[DFT-r2SCAN] ZnSbAs (space group P3m1), on the lattice of HgSbAs: density of states within about 0.2 eV of the Fermi level = 0.337 states/eV per atom
[DFT-HSE06] CuMo8 (space group I4/mmm), +1.5% uniaxial strain along [110]: theoretical band gap = 0.00 eV
[HSEsol] tetragonal LiPt3Sr2Sb4 (space group #115): density of states within about 0.2 eV of the Fermi level = 0.299 states/eV per atom
[DFT-r2SCAN] Ta8NiC4S8 (space group R-3m), +1% biaxial strain in the (0001) plane: theoretical band gap = 0.00 eV
[DFT-r2SCAN] trigonal ordered Si0.5Ge0.5C (space group #156), under an applied pressure of 2 GPa: theoretical band gap = 2.06 eV
[DFT-PBEsol] Y2Ir6B (space group Fm-3m): volume = 15.0 Å³ per atom
[PBEsol+DMFT] tetragonal Hg5Cu4Mn (space group #123): largest lasting moment of a d shell in the paramagnet = 3.578 μB, largest instantaneous moment of a d shell = 3.674 μB
[EAM (force field)] ZrGa2-type Al2Ti, +2.25% biaxial strain parallel to (100): volume = 17.5 Å³ per atom; vs expt.: unstrained Al2Ti (Cmmm): volume = 16.09 Å³/atom (diffraction)
[rVV10] orthorhombic C13H6F3I2N (space group #19), under an applied pressure of 6 GPa (remark: doubtful: the cell isn't fully relaxed): electron effective mass = 3.13 electron masses
[DFT-HSE06] monoclinic ordered SbGaS2.5Se0.5 (space group #5): theoretical band gap = 1.98 eV
[DFT-PBEsol] rhombohedral Al2Cu3AgIr2 (space group #160), same cell size and shape as Ni2AgCu3Al2: density of states within about 0.2 eV of the Fermi level = 0.417 states/eV per atom
[DFT-PBEsol] tetragonal Al2CuCoIr2Ti2 (space group #115), UUD spin structure: magnetic moment = 0.05 μB per atom
[DFT-PBEsol] tetragonal LuSr2O3F (space group #129): hole mass (harmonic mean over directions) = 1.409 m_e
[PBEsol+DMFT] BaPdS2 (space group Cmcm): largest lasting moment of a d shell in the paramagnet = 0.000 μB, largest instantaneous moment of a d shell = 0.789 μB
[DFT-PBEsol] monoclinic In2Cu4Ca3 (space group #12): theoretical band gap = 0.00 eV
[evGW@r²SCAN] tetragonal In2K3Br5 (space group #139), -3.6% biaxial strain parallel to (100): theoretical band gap = 3.06 eV